Calculated properties

1. Sn2Pb2SSe3 (space group P3m1): r²SCAN (remark: doubtful) CBM effective mass 0.66 m_e
2. C7H3F2N (space group P21/m), at 4 GPa: DSH computed minimum direct energy gap 5.682 eV
3. Al₃Np (space group #221): HSE largest on-site spin moment 3.388 Bohr magnetons; vs lab value: ordered moment = 1.2 μB (AuCu3 type, for Np, neutron diffraction or Mössbauer)
4. CdZn3S4 (space group I-42m): Stillinger-Weber (force field) volume 21.0 Å³/atom
5. BGa₂Mn₂Y₂ (space group #12), -0.5% biaxial strain parallel to (100): r²SCAN density of states N(E) averaged over approximately EF ± 0.2 eV 0.569 states/eV per atom, strain-induced change in total energy 0.550 meV atom⁻¹, average of the two in-plane principal stresses (tension taken as positive) -1.081 GPa
6. Cd₂NiTiZn₄ (space group #123), cell parameters taken from MnNiZn₄Cd₂: WC computed band gap 0.00 eV
7. FePd₂Rh (space group #119): GGA-PBEsol volume 13.7 Å³/atom
8. MoSSe₃Te₂W₂ (space group #1), P1 atomic arrangement with 46% mixed pairs: PET-OMat-S+D3(BJ) (machine-learned potential) K0 56 GPa
9. Hf₃SSeTe₄ (space group #156), -0.8% biaxial strain parallel to (0001): HSE06+D3(BJ) computed band gap 0.00 eV
10. Fe₂Ni (space group #164), (112̄0) biaxial strain, ε∥ = -3%, ε⊥ = 0: GGA-PBEsol (remark: doubtful) spin polarisation near the Fermi level -16.71 %, strain-induced change in total energy 27.45 meV atom⁻¹
11. MnAl12 (space group Im-3), +0.75% biaxial strain in the (001) plane: rMS-RPBEl volume 16.2 Å³/atom
12. Al₄As₃In₂P₃ (space group #156), +0.75% biaxial strain parallel to (0001): revPBE0 computed minimum direct energy gap 2.613 eV
13. CoGeMnV (space group #99): GGA-PBEsol Debye temperature (elastic) 480.4 K
14. As₂Ba₂O₇ (space group #12): HSE enthalpy of formation -2.14 eV atom⁻¹
15. Ag₂Cl₆InNa (space group #146): HSE computed minimum direct energy gap 3.273 eV
16. Pb₅S₃Te₃Zn (space group #156), cell parameters taken from Pb₅CdS₃Te₃: evGW0@r²SCAN computed minimum direct energy gap 1.192 eV, median optical transition energy 2.935 eV
17. Al₂Ta₅W (space group #115): HSE volume 17.0 Å³/atom
18. O₈V₂W (space group #1): rMGGAC median optical transition energy 5.495 eV
19. CdHgSe₈Si₂Tl₄ (space group #111), cell parameters taken from Tl₄CdHgSi₂Te₈: LDA (remark: doubtful) hole eff. mass (directional harmonic avg.) 1.805 m_e
20. SrSi4O9 (space group C2): GGA-PBEsol Debye temperature (elastic) 677.6 K
21. Ba₂CaSb₂ (space group #164): PET-OMat-S (machine-learned potential) enthalpy of formation -0.94 eV atom⁻¹
22. wolframite-type FeO₄W, +2.25% biaxial strain parallel to (001): HSE largest on-site spin moment 3.687 Bohr magnetons; vs lab value: unstrained FeO4W (P2/c): ordered moment = 4.75 μB (for Fe, 30 K, neutron powder diffraction)
23. Mg₄SSe₄Zn (space group #1), uniaxial strain ε = -2% along [001]: BLYP CBM effective mass 0.20 m_e
24. AuLa₂Ni₄Si₃ (space group #115): GGA-PBEsol computed band gap 0.00 eV